DFT results

r2SCAN+D3(BJ) predicts that C₅H₃ClN₂O₂ (P1) (at 4 GPa) has a volume of 9 Å³ per atom. In the lab, C5H3ClN2O2 (P1) at ambient pressure shows a volume of 11.50 Å³/atom (100 K, diffraction).
r2SCAN gives HgAu₄Hf (C2/m) (remark: doubtful: it relaxed to a cell whose proportions differ from the given one's by over 8%) a density of states within about 0.2 eV of the Fermi level of 0.306 states/eV per atom.
PBEsol+D3(BJ) predicts that Al₆Se₅S (P3m1) (at 1.5 GPa) has a hole mass (harmonic mean over directions) of 0.424 m_e.
MS-B86bl predicts that FeRuCaGe₂ (I4̄m2) has a volume of 17 Å³ per atom.